Calculated properties

Task: estimate the r2SCAN meta-GGA result for GaLa2Ge2 (space group No. 38).
Answer: density 6.58 g/cm³, atomisation energy per atom 4.57 eV/atom and N(EF) 0.45 per eV per atom

Q: What does r2SCAN+rVV10 give for Al2Zn2Ba (space group No. 139)?
A: The formation energy per atom is -0.3 eV/atom.

Q: What does r2SCAN meta-GGA give for Li2C3Se (space group No. 155)?
A: The net magnetic moment μ is 0.0 μB/atom.

Task: estimate the r2SCAN+rVV10 result for Bi2HgCs4 (space group No. 164).
Answer: density 5.60 g/cm³, energy relative to the most stable decomposition products -21 meV per atom and atomisation energy per atom 1.80 eV/atom

Task: estimate the r2SCAN meta-GGA result for InMnAs (space group No. 129).
Answer: density 5.70 g/cm³, atomisation energy per atom 3.05 eV/atom and N(EF) 0.20 per eV per atom

Q: What does r2SCAN meta-GGA give for Mo5Na4O16 (space group No. 139)?
A: The mean atomic volume is 12 A^3/atom.

Q: What does HSE06 hybrid DFT give for Cd2ClF3 (space group Cmcm)?
A: The formation energy per atom is -2.0 eV/atom.

Task: estimate the r2SCAN+rVV10 result for Bi9O8Cl11 (space group P-1) (no spin).
Answer: mean atomic volume 22 A^3/atom

Q: What does HSE06 hybrid DFT give for LiMg2NCl2 (space group P-3m1)?
A: The calculated smallest direct gap is 4.08 eV.

In experiments on FeVO4 (P-1), the ordered moment is 4.51 μB (for Fe, the largest of three sites, along the ellipse's major axis, at 2 K, by neutron diffraction).
Task: estimate the r2SCAN+U result for iron orthovanadate (space group No. 65).
Answer: maximum local magnetic moment 3.89 Bohr magnetons, magnetic polarization J 0.00 T and energetic preference for ferromagnetism over the lowest-lying alternative ordering -202.2 meV per magnetic atom

Q: What does r2SCAN+rVV10 give for Mn4RbAsSe3 (space group No. 8)?
A: The formation energy per atom is -0.8 eV/atom.

Task: estimate the r2SCAN meta-GGA result for Cu3EuPb2Sr2O8 (space group No. 123).
Answer: formation energy per atom -1.8 eV/atom

Task: estimate the r2SCAN meta-GGA result for Pd5Ti3 (space group No. 123).
Answer: bulk modulus 177 GPa

Task: estimate the LAK result for BaKP (space group No. 194).
Answer: net magnetic moment μ 0.0 μB/atom

Task: estimate the HSE06 hybrid DFT result for TlCs2F5 (space group No. 123).
Answer: calculated band-gap energy 5.1 eV

Task: estimate the HSE06 hybrid DFT result for ordered Cs0.5K1.5O (space group No. 166).
Answer: formation energy per atom -0.9 eV/atom

As measured, LiCaAlF6 (P-31c) has a density of 2.99 g/cm³ (trigonal, 300 K).
Task: estimate the r2SCAN meta-GGA result for colquiriite lithium calcium aluminium fluoride.
Answer: density 3.00 g/cm³, energy relative to the most stable decomposition products -19 meV per atom and atomisation energy per atom 5.26 eV/atom

Q: What does HSE06 hybrid DFT give for MoKF3 (space group No. 140)?
A: The calculated smallest direct gap is 2.44 eV.

Measurements on NbCu2NaS4 (Ama2) find a volume of 23.76 Å³/atom (293 K, diffraction).
Q: What does r2SCAN+rVV10 give for NbCu2NaS4 (space group No. 40)?
A: The mean atomic volume is 23 A^3/atom.

Q: What does r2SCAN meta-GGA give for VNbP (space group No. 62)?
A: The density is 6.94 g/cm³, the energy relative to the most stable decomposition products is -89 meV per atom, the atomisation energy per atom is 5.82 eV/atom and the N(EF) is 0.60 per eV per atom.

Q: What does vdW-DF-cx give for InCdS2Cl (space group No. 156)?
A: The mean atomic volume is 23 A^3/atom.

In the lab, InY (Pm-3m) shows a volume of 27.65 Å³/atom (diffraction).
Q: What does r2SCAN meta-GGA give for InY (space group No. 63)?
A: The mean atomic volume is 28 A^3/atom.

Task: estimate the r2SCAN meta-GGA result for NiCoTi2 (space group No. 225) (non-spin-polarized).
Answer: bulk modulus 184 GPa

Task: estimate the r2SCAN meta-GGA result for PtNiY (space group No. 194).
Answer: density 10.04 g/cm³, energy relative to the most stable decomposition products 90 meV per atom, atomisation energy per atom 5.64 eV/atom and N(EF) 0.35 per eV per atom